Benchmark for Yb2Ni3B6 (Cmmm)

Volume
- measured: 10.27 Å³/atom (diffraction)
- calculated, r2SCAN: 10.23 Å³/atom